DFT results

Within PET-OMat-S (machine-learned potential), RuNb<sub>7</sub>Ta (Imm2, no. 44) is found to have an arithmetic mean of the Voigt and Reuss shear moduli of 39.19 GPa, a polycrystalline Young's modulus (Hill) of 110.0 GPa, a highest zone-center phonon frequency of the computed cell of 216.6 cm^-1, an energy of mixing ΔE<sub>mix</sub> (reference states: Ta<sub>8</sub>Ru and Nb<sub>8</sub>Ru, both in space group I4/mmm) of 5.412 meV/atom, a VRH Poisson's ratio of 0.403 and an isotropic aggregate V<sub>P</sub> of 4.987 km s⁻¹.

AuAg<sub>3</sub>La<sub>4</sub> (Pm, no. 6) was studied in SevenNet-l3i5 (machine-learned potential), where its arithmetic mean of the Voigt and Reuss shear moduli equals 9.16 GPa, its polycrystalline Young's modulus (Hill) equals 25.95 GPa, its highest zone-center phonon frequency of the computed cell equals 107.7 cm^-1, its energy of mixing ΔE<sub>mix</sub> (reference states: LaAu and LaAg, both in space group Pnma) equals 3.260 meV/atom, its VRH Poisson's ratio equals 0.416 and its isotropic aggregate V<sub>P</sub> equals 2.879 km s⁻¹.

ordered RbNa<sub>2</sub>As<sub>0.5</sub>P<sub>0.5</sub> (Pmm2, no. 25) was studied in PET-MAD-S 1.6 (machine-learned potential), where its arithmetic mean of the Voigt and Reuss shear moduli equals 10.17 GPa, its polycrystalline Young's modulus (Hill) equals 25.40 GPa, its highest zone-center phonon frequency of the computed cell equals 224.8 cm^-1, its energy of mixing ΔE<sub>mix</sub> (reference states: RbNa<sub>2</sub>P and RbNa<sub>2</sub>As, both in space group Pmmn) equals 1.000 meV/atom, its VRH Poisson's ratio equals 0.249 and its isotropic aggregate V<sub>P</sub> equals 3.466 km s⁻¹.

Ag<sub>2</sub>GeS<sub>2</sub>Se (Cmc2<sub>1</sub>, no. 36) was studied in PET-OMat-S (machine-learned potential), where its arithmetic mean of the Voigt and Reuss shear moduli equals 15.03 GPa, its polycrystalline Young's modulus (Hill) equals 40.90 GPa, its VRH Poisson's ratio equals 0.360, its isotropic aggregate V<sub>P</sub> equals 3.733 km s⁻¹, its polycrystalline shear wave velocity equals 1.744 km s⁻¹ and its Θ<sub>D</sub> (elastic) equals 202.2 K.

Within PET-OMat-S (machine-learned potential), HfAuAl (P63/mmc) is found to have an arithmetic mean of the Voigt and Reuss shear moduli of 52.86 GPa, a polycrystalline Young's modulus (Hill) of 138.6 GPa, a second-order elastic constant C<sub>11</sub> of 221.7 GPa, a second-order elastic constant C<sub>12</sub> of 85.08 GPa, a second-order elastic constant C<sub>13</sub> of 94.52 GPa and a second-order elastic constant C<sub>33</sub> of 136.2 GPa.

bcc tantalum metal was studied in PET-MAD-S 1.6 (machine-learned potential), where its arithmetic mean of the Voigt and Reuss shear moduli equals 35.75 GPa, its polycrystalline Young's modulus (Hill) equals 98.62 GPa, its second-order elastic constant C<sub>11</sub> equals 166.5 GPa, its second-order elastic constant C<sub>12</sub> equals 121.1 GPa, its second-order elastic constant C<sub>44</sub> equals 48.48 GPa and its VRH Poisson's ratio equals 0.379. When it is measured, the shear modulus is 69 GPa (0 K), the Young's modulus is 185 GPa (annealed), the C11 is 267 GPa (bcc, single crystal, 298 K), the C12 is 161 GPa (single crystal, 300 K), the C44 is 82.5 GPa (single crystal, 293 K, adiabatic) and the Poisson's ratio is 0.35 (annealed).

Within SevenNet-0 (machine-learned potential), ordered HfCuSn<sub>0.5</sub>Si<sub>0.5</sub>As<sub>0.5</sub>P<sub>0.5</sub> (I2<sub>1</sub>2<sub>1</sub>2<sub>1</sub>, no. 24) is found to have an arithmetic mean of the Voigt and Reuss shear moduli of 36.45 GPa, a polycrystalline Young's modulus (Hill) of 100.2 GPa, a highest zone-center phonon frequency of the computed cell of 285.6 cm^-1, an energy of mixing ΔE<sub>mix</sub> (reference states: Hf<sub>2</sub>Cu<sub>2</sub>SnSiAs<sub>2</sub> and Hf<sub>2</sub>Cu<sub>2</sub>SnSiP<sub>2</sub>, both in space group P-4m2) of -0.384 meV/atom, a VRH Poisson's ratio of 0.374 and an isotropic aggregate V<sub>P</sub> of 4.452 km s⁻¹.

RhNaS<sub>2</sub> (P-3m1, no. 164) was studied in AM05, where its arithmetic mean of the Voigt and Reuss shear moduli equals 37.61 GPa, its polycrystalline Young's modulus (Hill) equals 96.39 GPa, its second-order elastic constant C<sub>11</sub> equals 151.1 GPa, its second-order elastic constant C<sub>12</sub> equals 55.09 GPa, its second-order elastic constant C<sub>13</sub> equals 41.88 GPa and its second-order elastic constant C<sub>33</sub> equals 99.33 GPa.

Within r2SCAN, AuAgBa<sub>4</sub>O<sub>4</sub>F<sub>2</sub> (C2/m, no. 12) is found to have an arithmetic mean of the Voigt and Reuss shear moduli of 12.26 GPa, a polycrystalline Young's modulus (Hill) of 33.95 GPa, an energy of mixing ΔE<sub>mix</sub> (reference states: Ba<sub>2</sub>AuO<sub>2</sub>F and Ba<sub>2</sub>AgO<sub>2</sub>F, both in space group R-3m) of 0.359 meV/atom, a VRH Poisson's ratio of 0.385, an isotropic aggregate V<sub>P</sub> of 3.333 km s⁻¹ and a polycrystalline shear wave velocity of 1.443 km s⁻¹.

ordered Sr<sub>0.75</sub>Ca<sub>0.25</sub>O<sub>3</sub> (C2, no. 5) was studied in MACE-MPA-0 (machine-learned potential), where its arithmetic mean of the Voigt and Reuss shear moduli equals 21.39 GPa, its polycrystalline Young's modulus (Hill) equals 57.77 GPa, its highest zone-center phonon frequency of the computed cell equals 862.5 cm^-1, its energy of mixing ΔE<sub>mix</sub> (reference states: SrO<sub>3</sub> and CaO<sub>3</sub>, both in space group Aea2) equals 0.039 meV/atom, its VRH Poisson's ratio equals 0.350 and its isotropic aggregate V<sub>P</sub> equals 5.070 km s⁻¹.

Within PET-OMat-S (machine-learned potential), Rh3Ga (Pmmn) is found to have an arithmetic mean of the Voigt and Reuss shear moduli of 61.94 GPa, a polycrystalline Young's modulus (Hill) of 169.1 GPa, a VRH Poisson's ratio of 0.365, an isotropic aggregate V<sub>P</sub> of 5.123 km s⁻¹, a polycrystalline shear wave velocity of 2.364 km s⁻¹ and a Θ<sub>D</sub> (elastic) of 327.6 K.

Pd<sub>2</sub>Eu<sub>5</sub> (C2/c, no. 15) was studied in PET-OMat-S (machine-learned potential), where its arithmetic mean of the Voigt and Reuss shear moduli equals 13.53 GPa, its polycrystalline Young's modulus (Hill) equals 34.87 GPa, its VRH Poisson's ratio equals 0.289, its isotropic aggregate V<sub>P</sub> equals 2.532 km s⁻¹, its polycrystalline shear wave velocity equals 1.380 km s⁻¹ and its Θ<sub>D</sub> (elastic) equals 143.6 K.

Within PBEsol, ordered PbHf<sub>0.75</sub>Ti<sub>0.25</sub>O<sub>3</sub> (Pm, no. 6) is found to have an arithmetic mean of the Voigt and Reuss shear moduli of 58.12 GPa, a polycrystalline Young's modulus (Hill) of 152.5 GPa and a VRH Poisson's ratio of 0.312.

VTi<sub>3</sub>O<sub>6</sub> (R3, no. 146) was studied in SevenNet-l3i5 (machine-learned potential), where its arithmetic mean of the Voigt and Reuss shear moduli equals 40.24 GPa, its polycrystalline Young's modulus (Hill) equals 111.7 GPa, its highest zone-center phonon frequency of the computed cell equals 489.8 cm^-1, its energy of mixing ΔE<sub>mix</sub> (reference states: V<sub>2</sub>O<sub>3</sub> and Ti<sub>2</sub>O<sub>3</sub>, both in space group R-3c) equals -42.21 meV/atom, its VRH Poisson's ratio equals 0.388 and its isotropic aggregate V<sub>P</sub> equals 6.956 km s⁻¹.

Within MACE-MPA-0 (machine-learned potential), PtCo<sub>8</sub>RhNi (Cm, no. 8) is found to have an arithmetic mean of the Voigt and Reuss shear moduli of 110.0 GPa, a polycrystalline Young's modulus (Hill) of 281.3 GPa, a highest zone-center phonon frequency of the computed cell of 226.0 cm^-1, an energy of mixing ΔE<sub>mix</sub> (reference states: Rh<sub>2</sub>Co<sub>8</sub>Pt and Ni<sub>2</sub>Co<sub>8</sub>Pt, both in space group C2/m) of -1.151 meV/atom, a VRH Poisson's ratio of 0.279 and an isotropic aggregate V<sub>P</sub> of 5.825 km s⁻¹.

ordered Ga<sub>0.25</sub>Al<sub>0.75</sub>P<sub>0.25</sub>Sb<sub>0.75</sub> (R3m, no. 160) was studied in PET-OMat-S (machine-learned potential), where its arithmetic mean of the Voigt and Reuss shear moduli equals 28.75 GPa, its polycrystalline Young's modulus (Hill) equals 72.81 GPa, its second-order elastic constant C<sub>11</sub> equals 93.33 GPa, its second-order elastic constant C<sub>12</sub> equals 33.63 GPa, its second-order elastic constant C<sub>13</sub> equals 26.54 GPa and its second-order elastic constant C<sub>33</sub> equals 107.9 GPa.

Within HSE06, BaSr2Te2S (C2/c) is found to have an arithmetic mean of the Voigt and Reuss shear moduli of 22.50 GPa, a polycrystalline Young's modulus (Hill) of 55.93 GPa, an energy of mixing ΔE<sub>mix</sub> (reference states: BaSr<sub>2</sub>S<sub>3</sub> and BaSr<sub>2</sub>Te<sub>3</sub>, both in space group C2/c) of 43.35 meV/atom, a VRH Poisson's ratio of 0.243, an isotropic aggregate V<sub>P</sub> of 3.801 km s⁻¹ and a polycrystalline shear wave velocity of 2.214 km s⁻¹.

Within PBEsol, Ba5Sr2Au2 (P-3m1) is found to have an arithmetic mean of the Voigt and Reuss shear moduli of 5.27 GPa, a polycrystalline Young's modulus (Hill) of 13.85 GPa, a second-order elastic constant C<sub>11</sub> of 22.56 GPa, a second-order elastic constant C<sub>12</sub> of 7.48 GPa, a second-order elastic constant C<sub>13</sub> of 6.97 GPa and a second-order elastic constant C<sub>33</sub> of 24.60 GPa.

ordered NbMnRuAl<sub>0.75</sub>Ga<sub>0.25</sub> (P-43m, no. 215) was studied in MACE-MPA-0 (machine-learned potential), where its arithmetic mean of the Voigt and Reuss shear moduli equals 103.4 GPa, its polycrystalline Young's modulus (Hill) equals 266.1 GPa, its highest zone-center phonon frequency of the computed cell equals 330.0 cm^-1, its energy of mixing ΔE<sub>mix</sub> (reference states: NbMnRuGa and NbMnRuAl, both in space group F-43m) equals 2.098 meV/atom, its VRH Poisson's ratio equals 0.286 and its isotropic aggregate V<sub>P</sub> equals 6.481 km s⁻¹.

Within MACE-MPA-0 (machine-learned potential), InBiSe2 (Cm) is found to have an arithmetic mean of the Voigt and Reuss shear moduli of 12.24 GPa, a polycrystalline Young's modulus (Hill) of 32.33 GPa, a VRH Poisson's ratio of 0.321, an isotropic aggregate V<sub>P</sub> of 2.664 km s⁻¹, a polycrystalline shear wave velocity of 1.369 km s⁻¹ and a Θ<sub>D</sub> (elastic) of 145.9 K.

Within PET-OMat-S+D3(BJ) (machine-learned potential), V<sub>2</sub>Se<sub>3</sub>SN<sub>6</sub>Cl<sub>4</sub> (P1, no. 1) is found to have an arithmetic mean of the Voigt and Reuss shear moduli of 10.26 GPa, a polycrystalline Young's modulus (Hill) of 25.63 GPa, a highest zone-center phonon frequency of the computed cell of 986.2 cm^-1, an energy of mixing ΔE<sub>mix</sub> (reference states: VS<sub>2</sub>N<sub>3</sub>Cl<sub>2</sub> and VSe<sub>2</sub>N<sub>3</sub>Cl<sub>2</sub>, both in space group P-1) of -4.053 meV/atom and a VRH Poisson's ratio of 0.249.

Within PBEsol, RbFr<sub>4</sub>Br<sub>5</sub> (Immm, no. 71) is found to have an arithmetic mean of the Voigt and Reuss shear moduli of 5.49 GPa, a polycrystalline Young's modulus (Hill) of 14.35 GPa, a VRH Poisson's ratio of 0.306, an isotropic aggregate V<sub>P</sub> of 2.021 km s⁻¹ and a polycrystalline shear wave velocity of 1.069 km s⁻¹.

rocksalt niobium(IV) carbide was studied in PET-OMat-S (machine-learned potential), where its arithmetic mean of the Voigt and Reuss shear moduli equals 149.9 GPa, its polycrystalline Young's modulus (Hill) equals 382.3 GPa, its second-order elastic constant C<sub>11</sub> equals 582.1 GPa, its second-order elastic constant C<sub>12</sub> equals 134.0 GPa, its second-order elastic constant C<sub>44</sub> equals 113.9 GPa and its VRH Poisson's ratio equals 0.275. In experiments on it, the shear modulus is 167 GPa (average shear modulus), the Young's modulus is 429 GPa (polycrystal, 300 K, nanoindentation), the C11 is 620 GPa (rock salt, single crystal), the C12 is 200 GPa (rock salt, single crystal), the C44 is 150 GPa (rock salt, single crystal) and the Poisson's ratio is 0.21 (fcc).

Within SevenNet-l3i5 (machine-learned potential), ZnPd<sub>4</sub>Sr<sub>2</sub>Si<sub>3</sub> (P-4m2, no. 115) is found to have an arithmetic mean of the Voigt and Reuss shear moduli of 22.46 GPa, a polycrystalline Young's modulus (Hill) of 62.14 GPa, a second-order elastic constant C<sub>11</sub> of 113.0 GPa, a second-order elastic constant C<sub>12</sub> of 68.38 GPa, a second-order elastic constant C<sub>13</sub> of 80.88 GPa and a second-order elastic constant C<sub>33</sub> of 116.3 GPa.